First-principles data

r²SCAN gives the Sr2Ca2In2N (112) surface (I41/amd) a surface energy of 0.7 J/m².

HSE06+D3 gives PdAsS (Pbcn) a volume of 19 Å³ per atom. As measured, PdAsS (P213) has a volume of 17.56 Å³/atom (diffraction).